We ran PBE on Ba1 Se1 [Fm-3m] (using the BaS cell parameters) and found that its K0 is 56 GPa. When unstrained Ba1 Se1 (Fm-3m) is measured, the bulk modulus is 39.6 GPa (298 K, isothermal).
We ran PBE on a 2D sheet of ordered AlTe0.25Se0.25S0.5 (remark: without LO-TO splitting) and found that its highest Γ-point phonon frequency is 456 cm⁻¹.
When Ge1 Hf2 O8 Ti1 [P2] (+1.5% [001] uniaxial strain, lateral dimensions fixed) is calculated with r²SCAN (remark: doubtful), the me* is 1.33 mₑ.
When Li2Pb2Mg2O5 [P-3m1] is calculated with PBE, the mass per unit volume is 6.888 g cm⁻³, the avg. NN distance rNN is 2.226 Å, the lattice constant a is 3.310 Å, the c-axis length is 14.15 Å and the average Pb-site bond length (6 nearest neighbors) is 2.574 Å.
We ran PET-OMAD-S (machine-learned potential) on Ge1 Mg1 Si1 [R3m] and found that its heat of formation is -0.04 eV atom⁻¹.
When ordered Ba0.5Sr0.5ZrO3 [P4/mmm] (33% unlike-species pairs, P4/mmm ordering) is calculated with rigid-ion Morse (force field) (remark: doubtful: the cells may differ in a second way, such as a distortion that only some of them made, so their differences needn't come from the stated change), the energy relative to the Imm2 ordering is -0.856 meV per atom.
When ordered MoSe0.5Te1.5 [P3m1] is calculated with rVV10, the lowest optical phonon frequency at Γ (imaginary shown as negative) is 22.95 cm⁻¹.
We ran r²SCAN on MoCo2Al [P4/mmm] (remark: doubtful: it relaxed to a cell whose proportions differ from the given one's by over 8%) and found that its magnetic moment is 0.75 μB/atom.
We ran PBE on Ba2HfS4 [I4/mmm] (+0.75% biaxial strain in the (100) plane) and found that its E(ε) − E(0) is 1.260 meV per atom and its average in-plane stress (tensile positive) is 0.952 GPa.
We ran PBE on Mo1 Si4 Ta1 V2 [Pmmm] (pressure: 4 GPa) and found that its DOS within ~0.2 eV of EF is 0.634 states/eV per atom.
We ran r²SCAN on Bi1 Na1 Se2 [R-3m] and found that its melting point is 1140 K.
We ran PET-OMat-S (machine-learned potential) on ordered GaP0.25As0.5Sb0.25 [Pmm2] (remark: without LO-TO splitting) and found that its highest Γ-point phonon frequency is 332 cm⁻¹.
When a 2D sheet of Pt1 Se4 V1 is calculated with PBEsol, the average in-plane Young's modulus of the sheet is 41.63 N/m and the maximum atom-resolved spin moment is 1.235 μB.
We ran PBEsol on B20 OsSi (-1% (111) biaxial strain) and found that its lattice constant a is 4.721 Å, its mass per unit volume is 13.79 g cm⁻³, its avg. NN distance rNN is 2.378 Å, its minimum first-shell coordination distance d_min of Os is 2.373 Å, its longest Os bond length in the first coordination shell is 2.427 Å and its strain perpendicular to the (111) plane is 0.597 %. Measurements on unstrained OsSi (FeSi type, P213) find a density of 13.71 g/cm³. Measurements on unstrained OsSi (cubic, P213) find a = 4.729 Å.
When In1 N1 P1 Sc1 [P3m1] (using the InScNAs cell parameters) is calculated with PBE (remark: without LO-TO splitting), the highest Γ-point phonon frequency is 432 cm⁻¹.
We ran MACE-MPA-0 (machine-learned potential) on Ca2 O6 Sc1 Ta1 [P4/mmm] and found that its lowest optical phonon frequency at Γ (imaginary shown as negative) is -133.9 cm⁻¹.
When Cu3 O12 Ti4 Y1 [Im-3] is calculated with HSE06, the magnetic moment is 0.10 μB/atom.
We ran PBE on La1 O6 Sc2 Y1 [P4/mmm] (remark: doubtful: it includes the strain energy of another functional's geometry) and found that its heat of formation is -3.39 eV atom⁻¹.
When trigonal Te is calculated with PBEsol, the isotropic shear modulus μ (Hill approximation) is 24.17 GPa, the aggregate Young's modulus Y (VRH) is 59.65 GPa, the C11 is 55.21 GPa, the C12 is 13.21 GPa, the C13 is 34.34 GPa and the C33 is 90.44 GPa. Experimentally, it has a shear modulus of 16.7 GPa (A8), a Young's modulus of 41.4 GPa, a C11 of 32.7 GPa (single crystal, 295 K, sound velocity), a C12 of 8.6 GPa (trigonal, single crystal, constant electric field), a C13 of 24.9 GPa (single crystal) and a C33 of 70.8 GPa (single crystal).
When low quartz (SiO2) (-1% (0001) biaxial strain) is calculated with non-SCC DFTB (tight binding), the mean atomic volume is 12.1 Å³ per atom. Measurements on unstrained SiO2 (P3221) find a volume of 12.58 Å³/atom (298 K, diffraction).
We ran rigid-ion Morse (force field) on ordered Sn0.5Si0.5O2 [P21/c] (-2.4% (001) biaxial strain) and found that its mean atomic volume is 9.8 Å³ per atom.
We ran rev-vdW-DF2 on Pt3 S1 Se5 [P3m1] (using the Sn3SSe5 cell parameters) and found that its hole conductivity effective mass (directional harmonic mean) is 0.815 mₑ.
When Ga1 In2 O6 Sc1 [R3] (-1.2% (0001) biaxial strain) is calculated with HSE06, the calculated energy gap is 3.86 eV.
We ran PBE on As2 Ga3 P1 [I-4m2] and found that its C33 is 107.8 GPa, its C44 is 53.49 GPa, its ν (Hill average) is 0.239, its Vickers hardness HV from an empirical formula is 6.451 GPa, its speed of sound (longitudinal, polycrystalline) is 5.160 km/s and its transverse sound velocity vt of the polycrystalline aggregate is 3.021 km/s.